When the (100) surface of RuCoNiSi6 [Imm2] (7.6 Å film) is calculated with LDA (remark: doubtful: it includes the strain energy of another functional's geometry), the surface energy is 1.92 J/m².

We ran WC on the (10-11) surface of AlB2 [P6/mmm] (12.2 Å film) and found that its calculated band gap is 0.00 eV.

We ran GFN1-xTB (tight binding) on Mo2SeS3 [Cm] (remark: doubtful: it relaxed to a cell whose proportions differ from the given one's by over 8%) and found that its energy of mixing from MoS2 and MoSe2 in the R3m structure is -16.35 meV/atom.

We ran MACE-MPA-0 (machine-learned potential) on TaTiZnSi [Fmmm] and found that its formation energy is -0.29 eV per atom.

When the (111) surface of fluorite-type CoSi2 [Fm-3m] (12.2 Å film) is calculated with LDA, the density of states within about 0.2 eV of the Fermi level is 0.509 states/eV per atom.

We ran MACE-MPA-0+D3(BJ) (machine-learned potential) on C substituting for N (site 7 of 8) in Ge3Si3N8 [Pm] (1 in 16) and found that its substitution energy is 2.72 eV.

When a nanosheet of WS2 [P63/mmc] (1-layer) is calculated with GGA-PBEsol, the ionization energy is 5.70 eV. When WS2 (R3m) is measured, the ionisation energy is 5.74 eV (film, 1 layer).

We ran r2SCAN+D3(BJ) on tetragonal SnO (remark: doubtful: the gap is so narrow that the bands may be crossed or inverted) and found that its calculated band gap is 0.05 eV. Measurements on it find a band gap of 0.7 eV.

We ran GGA-PBE on AlGa3P4 [P-43m] and found that its density is 3.578 g/cm³, its mean distance to the nearest neighbour is 2.382 Å, its lattice constant a is 5.508 Å, its mean distance from Al to its 4 nearest neighbours is 2.379 Å and its mean distance from Ga to its 4 nearest neighbours is 2.387 Å.

We ran GGA-PBEsol on AuNiPdSn [P3m1] and found that its density of states within about 0.2 eV of the Fermi level is 0.505 states/eV per atom and its mean Fermi velocity is 4.808 10⁵ m/s.

When HfTiO4 [P-421m] is calculated with r²SCAN, the calculated widest gap near the Fermi level is 2.610 eV and the calculated gap between filled and empty levels is 2.610 eV. When HfTiO4 (orthorhombic, Pbcn) is measured, the optical gap is 3.42 eV (film, as deposited, indirect allowed transition, XPS Hf:Ti 0.48:0.52, optical absorption).

We ran GGA-PBE on PtPdGeSi [Pmn21] and found that its lattice constant a is 3.607 Å, its lattice constant b is 5.740 Å, its lattice constant c is 6.152 Å, its density is 10.49 g/cm³, its mean distance to the nearest neighbour is 2.491 Å and its shortest distance between two atoms is 2.439 Å.